{"compound": "Co", "space_group": "Pm-3n", "measured": "Co (close-packed): saturation moment per atom = 1.7 μB", "method": "OFR2", "magnetization M [μB/atom]": 1.7}
{"compound": "CoV", "space_group": "Pm-3m", "system": "+3% [111] uniaxial strain", "method": "r2SCAN meta-GGA", "magnetization M [μB/atom]": 1.0}
{"compound": "Cu2Ni7", "space_group": "P-31m", "system": "under 8 GPa", "method": "DFT (PBEsol)", "magnetization M [μB/atom]": 0.4}
{"compound": "PbNi9Fe2", "space_group": "P4/mmm", "method": "HSE06 hybrid DFT", "magnetization M [μB/atom]": 1.1}
{"compound": "WC-type VC", "method": "PBEsol+SOC", "magnetization M [μB/atom]": 0.3}
{"compound": "CoPt3", "space_group": "P4/nmm", "system": "on the lattice of CoMn3", "measured": "unstrained Co0.25Pt0.75 (Pm-3m): saturation moment per atom = 0.7 μB", "method": "DFT-LDA", "magnetization M [μB/atom]": 0.2}
{"compound": "Pt4VSe10", "space_group": "C2/m", "method": "r2SCAN+rVV10", "magnetization M [μB/atom]": 0.1}
{"compound": "austenite (Fe)", "system": "-1.5% [110] uniaxial strain, lateral dimensions fixed", "measured": "Fe (fcc, Fm-3m): saturation moment per atom = 2.5 μB (film, metastable fcc, epitaxial, high-spin, lattice constant 3.65 A)", "method": "r2SCAN meta-GGA", "magnetization M [μB/atom]": 2.8}
{"compound": "MnMg3O4", "space_group": "Pmmm", "method": "optB86b-vdW", "magnetization M [μB/atom]": 0.0}
{"compound": "CoRu3Hf4", "space_group": "Pmmm", "system": "(001) biaxial strain, ε = +0.5%", "method": "r2SCAN meta-GGA", "magnetization M [μB/atom]": 0.2}
{"compound": "Fe2NiSe4", "space_group": "C2/m", "system": "(001) biaxial strain, ε = -1.5%", "method": "r2SCAN meta-GGA", "magnetization M [μB/atom]": 0.6}
{"compound": "Mn7Co", "space_group": "R-3m", "method": "r2SCAN meta-GGA", "magnetization M [μB/atom]": 3.5}